Simulation summary

r2SCAN run on La2SnAs (R-3m), (10-14) surface (remark: on (10−14), next to La and Sn) finished: DFT-r2SCAN energy of side-by-side H₂ dissociation products = -0.74 eV
r2SCAN run on Y36Mo5SeO72 (P-1) finished: density = 5.33 g/cm3, energy relative to competing phases = 1 meV per atom, cohesive energy = 6.87 eV/atom
HSE06 run on tetragonal NaErS₂ (I4₁/amd) (remark: 4f levels left out) finished: calculated energy gap = 3.0 eV
r2SCAN run on monoclinic Rh₇In₃ (P2₁/m) finished: density = 11.42 g/cm3, energy relative to competing phases = 90 meV per atom, cohesive energy = 4.75 eV/atom, DOS at the Fermi level = 0.77 per eV per atom
PBEsol run on (001)-oriented C49 HfSi₂ surface finished: vacuum work function = 4.3 eV [experiment: HfSi2 (Cmcm): work function = 4.51 eV (298 K)]
r²SCAN+rVV10 run on trechmannite (AgAsS₂) finished: formation energy per atom = -0.2 eV/atom
r²SCAN+rVV10 run on tetragonal CdZn₄Se₅ (I-4m2) finished: density = 5.43 g/cm3, energy relative to competing phases = 9 meV per atom, cohesive energy = 2.96 eV/atom
HSE06 run on Li2TiF6 (P42/mnm) finished: magnetic moment per atom = 0.0 μB per atom
r2SCAN run on monoclinic AgSb₂S₃Cl (P2₁/m) finished: formation energy per atom = -0.4 eV/atom
r2SCAN run on Y7V8MoO32 (C2), (13-1) surface (remark: may be polar) finished: specific surface energy = 1.0 J/m²
PBEsol run on rhombohedral InAlO₂ (R-3m) finished: density = 6.16 g/cm3, energy relative to competing phases = 64 meV per atom, DOS at the Fermi level = 0.01 per eV per atom
r2SCAN run on (10-12)-oriented hexagonal GdZnIn surface (P6₃/mmc) finished: vacuum work function = 3.7 eV
PET-MAD run on (10-10)-oriented AlTi₄N₃ MAX phase surface finished: ΔE_ads of undissociated N₂ (relaxed and computed with an ML potential) = -0.96 eV
r2SCAN run on (211)-oriented cubic Nb₃Sb₂Te₅ surface (Pm-3m) finished: specific surface energy = 0.8 J/m²
r²SCAN+rVV10 run on hexagonal HfNiAl (P-62m) finished: compression modulus = 161 GPa
r2SCAN run on monoclinic Gd₈TaNb₇O₃₂ (C2) finished: elastic shear modulus = 62 GPa, Young's modulus = 162 GPa
r2SCAN run on Li3GaSiO5 (Pna21) finished: atomic volume = 10 Å³/atom
r2SCAN run on rhombohedral Pt₃B₂ (R-3c) finished: elongation of the Wulff shape = 1, flatness of the crystal's equilibrium form = 1.11, Wulff-shape surface energy Σγ_hkl A_hkl/ΣA_hkl = 1.454 J/m², 5 nm particle formation energy = -0.105 eV/atom, Wulff shape sphericity Ψ = 0.94
r²SCAN+U+rVV10 run on monoclinic Ca₃CoMnO₆ (C2/c) finished: density = 4.37 g/cm3, energy relative to competing phases = -31 meV per atom
r2SCAN run on orthorhombic LaAgSi₂ (Cmcm) finished: elastic shear modulus = 58 GPa, Young's modulus = 143 GPa
r²SCAN+rVV10 run on orthorhombic Al₅Sb₃Te₃ (Pmm2) finished: formation energy per atom = -0.4 eV/atom
r²SCAN+rVV10 run on SrZrO3 (R3m) finished: formation energy per atom = -3.6 eV/atom [experiment: SrZrO3 (orthorhombic perovskite, Pnma): formation enthalpy = -1768 kJ/mol (powder, 298.15 K, emf third-law analysis combined with binary oxide data)]
r2SCAN run on orthorhombic Zr₂Ti₃Ge₅O₁₅ (Pmm2) finished: formation energy per atom = -2.3 eV/atom
r2SCAN run on Lu7TiNb8C16 (P-1) finished: elastic shear modulus = 176 GPa, Young's modulus = 418 GPa